Simulation summary

When Nb2AlMo (space group P4/mmm) is calculated with LDA, the volume is 16.1 Å³ per atom.

When Mg5TiAl2 (space group C222) is calculated with EAM (force field) (remark: doubtful: it relaxed to a cell whose proportions differ from the given one's by over 8%), the shear modulus (Hill average) is 12.89 GPa, the Young's modulus (Hill average) is 36.10 GPa, the highest zone-centre vibration of the computed cell is 328.2 cm⁻¹, the energy of mixing from Ti3Al and Mg3Al in the I4/mmm structure is 55.47 meV/atom, the Poisson's ratio (Hill average) is 0.400 and the longitudinal speed of sound in a polycrystal is 5.814 km/s.

When BaAu2SiSe2Te2 (space group C2) is calculated with r²SCAN+D3(BJ)-ATM, the electron effective mass is 0.51 electron masses.

When Ti2PtNiGe2 (space group R3m) is calculated with PBEsol+DMFT, the largest lasting moment of a d shell in the paramagnet is 0.050 μB and the largest instantaneous moment of a d shell is 1.603 μB.

When ZnTl2SnAs4 (space group I-42m) is calculated with LDA (remark: doubtful: it includes the strain energy of another functional's geometry), the formation energy is 0.01 eV per atom.

We ran r2SCAN on BaCdTiSe4 (space group P4/nbm) (in the unit cell of BaZnTiSe4) and found that its mean distance to the nearest neighbour is 2.566 Å and its mean distance from the Cd site to its 4 nearest neighbours is 2.593 Å.

We ran r²SCAN+rVV10 on GeSe2 (space group P6_3mc) (remark: without LO-TO splitting) and found that its highest zone-center phonon is 301 cm⁻¹.

When HfSi2C3 (space group Pmm2) is calculated with HLE17, the calculated band gap is 0.99 eV.

We ran PET-OMAD-S (machine-learned potential) on SrAs2SeS3 (space group P1) and found that its volume is 26.5 Å³ per atom.

When GaAl3N4 (space group R3m) (under 8 GPa pressure) is calculated with vdW-DF-C09, the calculated band gap is 2.91 eV. Measurements on Al0.75Ga0.25N (alloy, wurtzite, P63mc) find a band gap of 5.25 eV (film, 300 K, deep-UV photoluminescence).

We ran PET-MAD-S 1.6+D3(BJ) (machine-learned potential) on InS (space group R3m) ((0001) plane strained biaxially by -3.6%) and found that its volume is 24.9 Å³ per atom. As measured, unstrained InS (Pnnm) has a volume of 23.29 Å³/atom (diffraction).

We ran HSE06 on Rb2YScS4 (space group P2/m) and found that its volume is 25.9 Å³ per atom.

We ran r2SCAN on WPt2Ni (space group I-4m2) and found that its calculated band gap is 0.00 eV.

We ran LDA on ScGaAl2N4 (space group Cmmm) and found that its volume is 9.2 Å³ per atom.

We ran GAM on YSc2Rh3Ni6 (space group C2/m) and found that its density of states within about 0.4 eV of the Fermi level is 1.099 states/eV per atom, its spin polarisation near the Fermi level is -47.12 %, its largest spin moment on one atom is 0.510 μB and its energy of mixing from ScRhNi2 and YRhNi2 in the P4/mmm structure is 7.796 meV/atom.

When GaSb ((111) plane strained biaxially by +0.8%) is calculated with SCAN0, the calculated smallest direct gap is 1.249 eV. Measurements on unstrained GaSb (F-43m) find a band gap of 0.67 eV (direct).

We ran Tersoff (force field) on BeO (space group F-43m) ((001) plane strained biaxially by -3%) and found that its volume is 7.1 Å³ per atom. When unstrained BeO (P63mc) is measured, the volume is 6.90 Å³/atom (diffraction).

We ran r2SCAN on A15 V3Au ((001) plane strained biaxially by +1.2%) and found that its lowest optical phonon at the zone centre (negative if imaginary) is 78.12 cm⁻¹.

When Cs4Br3I (space group Cmmm) is calculated with evGW0@r²SCAN, the calculated band gap is 6.60 eV.

When W4Al3 (space group I4/mmm) is calculated with PBEsol, the lowest optical phonon at the zone centre (negative if imaginary) is 86.00 cm⁻¹, the resistivity from phonons at 300 K (in the basal plane) is 54.87 μΩ cm, the resistivity from phonons at 300 K (along c) is 215.0 μΩ cm, the electron-phonon coupling constant λ is 0.996 and the electrons' mean free path at 300 K is 6.422 nm.

When NiPdIn4 (space group P4/mmm) is calculated with SCAN+rVV10 (remark: doubtful), the density of states within about 0.4 eV of the Fermi level is 0.358 states/eV per atom.

When NbSbP2O10 (space group P4mm) ((001) plane strained biaxially by +1.6%) is calculated with MN15-L, the calculated smallest direct gap is 2.540 eV.

When KAgCu2Br4 (space group I222) is calculated with GW (G0W0@r²SCAN), the calculated band gap is 3.18 eV.

When Mo3Sn (space group P4/mmm) is calculated with N12, the density of states within about 0.2 eV of the Fermi level is 1.118 states/eV per atom and the mean Fermi velocity is 3.565 10⁵ m/s.